Computed values

Bi2OTe2 (P4/nmm), at 2 GPa; HSE12s; calculated electronic band gap 0.90 eV
In5N2Sb3 (Imm2, #44); PBEsol; E_f 0.13 eV/atom
IrNiCu3Al5 (Cm, #8); LDA (remark: doubtful: it includes the strain energy of another functional's geometry); E_f -0.45 eV/atom
CsKTeF6 (P312, #149); SevenNet-l3i5 (machine-learned potential); Hill shear modulus 6.82 GPa; Hill-averaged Young's modulus 18.29 GPa; C11 36.48 GPa; C12 22.01 GPa; C13 14.01 GPa; C33 18.05 GPa
Ag5PO4F2 (Amm2); SOGGA; mean atomic volume 13.3 Å^3/atom
LaSb (P4/mmm, #123); optB86b-vdW; E_f -1.06 eV/atom [expt.: LaSb (Fm-3m): formation enthalpy = -261.1 kJ/mol (300 K, direct-reaction isoperibol calorimetry)]
BaMgF4 (Cmcm, #63), uniaxial strain ε = +1% along [010]; SCAN0; calculated direct gap E_g,dir 10.40 eV [expt.: unstrained BaMgF4 (Cmc21): optical gap = 9.5 eV (absorption onset from transmission and excitation spectra)]
Zn3Sn3Se5Te (C2/m, #12); r²SCAN; avg. NN distance at the Zn site (6 neighbors) 2.883 Å
LiZrRhSn (F-43m, #216); M06-SX; mean atomic volume 16.6 Å^3/atom
CaAgSb (Pnma, #62); ωB97X; threshold energy for strong absorption (10 per micrometer) 5.266 eV; reflectance at 589 nm 20.50 %; refractive index at 589 nm 2.655; Im(ñ) at 589 nm 0.000; refractive index at 193 nm 4.303; Im(ñ) at 193 nm 1.810
MgCdHg2Se4 (P-1, #2), (010)-plane biaxial strain: +2.4%; PBEsol; calculated electronic band gap 1.14 eV
Ti3Mo4 (I4/mmm, #139), at 5 GPa; vdW-DF2; density of states N(E) averaged over approximately E_F ± 0.2 eV 1.162 states/eV per atom
TiWB2 (Amm2, #38); SCAN (remark: doubtful); average v_F 4.779 10⁵ m/s
CrN (P6_3/mmc, #194); rSCAN; density of states N(E) averaged over approximately E_F ± 0.2 eV 0.663 states/eV per atom
rhombohedral BiFeO3; HSE06; cell length a 5.577 Å; lattice constant c 13.98 Å; density 8.277 g/cm³; average distance from each atom to its closest neighbor 2.002 Å; minimum first-shell distance around Fe 1.944 Å; longest center-to-vertex distance in the Fe coordination polyhedron 2.130 Å [expt.: a = 5.58, c = 13.9 Å (rhombohedral R3c perovskite, 298 K, hexagonal axes), density = 8.31 g/cm³ (polycrystal, pycnometer)]
Al4B3As7 (Imm2, #44); WC (remark: doubtful: it includes the strain energy of another functional's geometry); E_f -0.14 eV/atom
2H delafossite CuGaO2, uniaxial strain ε = +1% along [0001]; PBEsol; CBM effective mass 0.45 m_0
NaBe4As3 (R-3m, #166); r²SCAN; mean atomic volume 16.0 Å^3/atom
IrCoCu2Al6 (P3m1, #156); PBEsol; mean atomic volume 14.5 Å^3/atom
ZnTe (I4/m); HSE06; density 4.634 g/cm³; average distance from each atom to its closest neighbor 2.625 Å; cell length a 11.30 Å; lattice constant c 4.335 Å; avg. NN distance at the Te site (4 neighbors) 2.679 Å [expt.: ZnTe (zincblende, F-43m): density = 5.6 g/cm³ (300 K)]
Cu2O (P4_2/mnm, #136); PBEsol; mean atomic volume 11.0 Å^3/atom [expt.: Cu2O (Pn-3m): volume = 12.96 Å³/atom (diffraction)]
TiTe2 (P6_3/mmc, #194); HSE06+D3(BJ) (remark: doubtful: it includes the strain energy of another functional's geometry); E_f -0.69 eV/atom [expt.: TiTe2 (P-3m1): formation enthalpy = -50.9 kcal/mol, or -0.736 eV/atom]
Ga2Al4AsSb5 (P3m1, #156); LDA; mean atomic volume 27.6 Å^3/atom
post-perovskite Fe2O3 (Cmcm), +2.4% biaxial strain in the (010) plane; r²SCAN-L; magnetic moment per atom 1.87 μB/atom [expt.: unstrained Fe2O3 (maghemite): saturation moment per atom = 0.472 μB (powder)]
MgCdZnHgTe4 (Pmm2, #25), uniaxial strain ε = +2% along [010]; r²SCAN; mean atomic volume 33.4 Å^3/atom
Al3Se2S (P3m1, #156); LDA; E_f -0.77 eV/atom
In5BN5As (Cm, #8); TM; density of states N(E) averaged over approximately E_F ± 0.4 eV 0.084 states/eV per atom
PtRhNiAl3 (P4mm); BLYP; density of states N(E) averaged over approximately E_F ± 0.2 eV 0.368 states/eV per atom
Sc2PtAl4Ge2 (I4/mmm); WC; density of states N(E) averaged over approximately E_F ± 0.2 eV 0.405 states/eV per atom
MnCo5Tl6 (Cmmm), -1% biaxial strain in the (001) plane; PBEsol+DMFT; largest paramagnetic-state d-shell local moment at long times 3.382 μB; highest instantaneous on-site magnetic moment of the d electrons 3.540 μB
HfSi (P6_3/mmc, #194); MACE-MPA-0 (machine-learned potential); mean atomic volume 23.4 Å^3/atom [expt.: HfSi (Pnma): volume = 16.97 Å³/atom (diffraction)]
NbW3Se5Te3 (P3m1), +3% uniaxial strain along [0001], other dimensions held; optB88-vdW; density of states N(E) averaged over approximately E_F ± 0.4 eV 0.272 states/eV per atom